Computed values

V6GaSi (Pm-3)
functional: LAK
volume: 13.6 Å³ per atom

PbZnO2 (P4mm), +1.2% uniaxial strain along [110]
functional: rev-vdW-DF2
energy relative to the unstrained cell: 1.217 meV/atom
uniaxial stress, positive in tension: 2.016 GPa

Li<sub>2</sub>HgCrF<sub>7</sub> (Ima2, #46)
functional: PBE+U
energy of formation: -2.70 eV per atom

copper dialuminide (I4/mmm, #139)
functional: WC
volume: 14.4 Å³ per atom
experiment: CuAl2 (I4/mcm): volume = 14.96 Å³/atom (diffraction)

HfW (Pm-3m, #221)
functional: DFT (PBEsol)
remark: without LO-TO splitting
top optical phonon: 160 cm⁻¹

CsCl-type AlRu
functional: DFT (PBEsol)
bulk modulus: 219 GPa
experiment: bulk modulus = 208 GPa (polycrystal, experimental column of Table 8)

cubic barium lead oxide (Pm-3m, #221)
functional: SCAN
remark: doubtful
density of states within about 0.2 eV of the Fermi level: 0.101 states/eV per atom

alpha-trigermanium tetranitride, ε<sub>biax</sub> = +1.5% in the (0001) plane
functional: DFT-LDA
mean electron mass: 0.25 electron masses